Ni3FeP2 [C2/c], (0 0 1)-oriented surface, 10.3 Å film by r2SCAN (remark: doubtful) → work function φ 4.72 eV
Mg2GeSe4 [I-42m], (1 0 1)-oriented surface, 10.5 Å film by HSE06 → conduction band minimum below the vacuum level 3.88 eV
InMg2Ba6 [Fmmm], neutral Ba-site vacancy (next to 9 Ba, 2 In and 2 Mg), 27-atom cell by PBEsol → mean density of states in a window of roughly ±0.4 eV centred on EF 1.139 states/eV per atom
IrNi2 [I4/mmm], (001) surface, 15.4 Å film by OFR2 → mean density of states in a window of roughly ±0.2 eV centred on EF 1.719 states/eV per atom
AuPtCa4 [P4/mmm], (1 0 1)-oriented surface, 4.0 Å film by mBEEF (remark: doubtful: it includes the strain energy of another functional's geometry) → surface energy γ 0.49 J m-2
Cs2Rb2OAt2 [I4/mmm], (100) surface, 8.5 Å film by r2SCAN → IP 2.68 eV
Ir2Y3Mg [P4/mmm] by PBEsol → min. optical phonon freq. at Γ (imag. as negative) 62.98 cm^-1
Co4AlB [I422] by OFR2 → mean density of states in a window of roughly ±0.4 eV centred on EF 1.006 states/eV per atom, spin polarisation in the vicinity of the Fermi level -59.62 %, largest atomic spin magnetic moment 1.287 μ_B
MgMoN2 [P63/mmc], Ge substituting for Mo, 12.5% Ge by r²SCAN+D3(BJ)-ATM+SOC → calculated maximum bandgap in the neighbourhood of the Fermi energy 0.827 eV, calculated electronic gap between occupied and empty levels 0.000 eV
NiAgTe2 [R-3m], substitutional Pb on the Ag site, 1 in 7 by SOGGA (remark: doubtful) → energy of substitution 0.08 eV
CdCa2AsSb [Cmc2_1] by PET-MAD-S 1.6 (machine-learned potential) → formation energy from the elements -1.04 eV/atom
NiVGe [Pnma], (1 1 0)-oriented surface, 7.7 Å film by r2SCAN → work function φ 4.31 eV
SnSr2O4 [P4_2/ncm], substitutional Cr on the Sn site, 1 in 4 by DD-RSH-CAM (remark: doubtful) → calculated maximum bandgap in the neighbourhood of the Fermi energy 4.843 eV; vs expt.: undoped SnSr2O4 (Cmce): optical gap 4.6 eV (roughly, at an unstated temperature, by optical absorption)
Cu3Ni2Ru2 [R3m], (11-20)-oriented surface, 6.4 Å film by AM05 (remark: doubtful: the smearing may have much effect on the result) → net magnetic moment μ 0.07 Bohr magnetons per atom
BaSrMgPd [R3m], (11-20) surface, 6.9 Å film by TASK → mean density of states in a window of roughly ±0.2 eV centred on EF 0.631 states/eV per atom
Pd2NiAg3Sn2 [Pm], Li substituting for Pd (site 2 of 2), 1 in 8 by HSE06 → energy of substitution -0.05 eV